First-principles data

tetragonal LuPtSn2 (P4/mmm, tetragonal)
functional: DFT (PBEsol)
atomic volume: 20.5 Å³/atom

hexagonal MoSn2 (P6_222, hexagonal)
functional: r2SCAN meta-GGA
atomic volume: 19.5 Å³/atom

Sn3S5Se (P3m1)
functional: PBE+D3(BJ)
remark: doubtful
atomic volume: 23.0 Å³/atom

trigonal MgZnO2 (P3m1, trigonal), (0001) in-plane biaxial strain of -1%
functional: rigid-ion Morse (force field)
atomic volume: 11.8 Å³/atom

rhombohedral Sc3GaN4 (R-3m, rhombohedral)
functional: DFT (PBE)
atomic volume: 11.1 Å³/atom

trigonal Ga5AlAs6 (P3m1, trigonal)
functional: PET-OMAD-S (machine-learned potential)
atomic volume: 22.8 Å³/atom

Ta3W2C3Si2 (R3m)
functional: DFT (PBEsol)
atomic volume: 12.9 Å³/atom

hexagonal Be5Zr (P6/mmm, hexagonal)
functional: PW91
atomic volume: 10.4 Å³/atom

SiSn (P63mc)
functional: DFT (PBE)
atomic volume: 27.8 Å³/atom

monoclinic BaCaSb4 (Pm, monoclinic), (001) in-plane biaxial strain of +1.6%
functional: DFT (PBEsol)
atomic volume: 31.1 Å³/atom

monoclinic Pt3PdSi4 (Pm, monoclinic)
functional: DFT (PBE)
atomic volume: 15.4 Å³/atom

rhombohedral YAgOSe (R3m, rhombohedral)
functional: DFT (PBEsol)
atomic volume: 18.1 Å³/atom

TiWSi4 (Amm2)
functional: PET-OMat-S (machine-learned potential)
atomic volume: 14.2 Å³/atom

NiAs-type niobium monosulfide, (0001) in-plane biaxial strain of +1%
functional: CHGNet 0.3.0 (machine-learned potential)
atomic volume: 15.9 Å³/atom
observed: unstrained NbS (P63/mmc): volume = 15.42 Å³/atom (diffraction)

In2GaAl3Sb3As3 (Cm)
functional: r2SCAN meta-GGA
atomic volume: 27.8 Å³/atom

orthorhombic SnGeO4 (Cmmm, orthorhombic)
functional: DFT (PBE)
atomic volume: 11.1 Å³/atom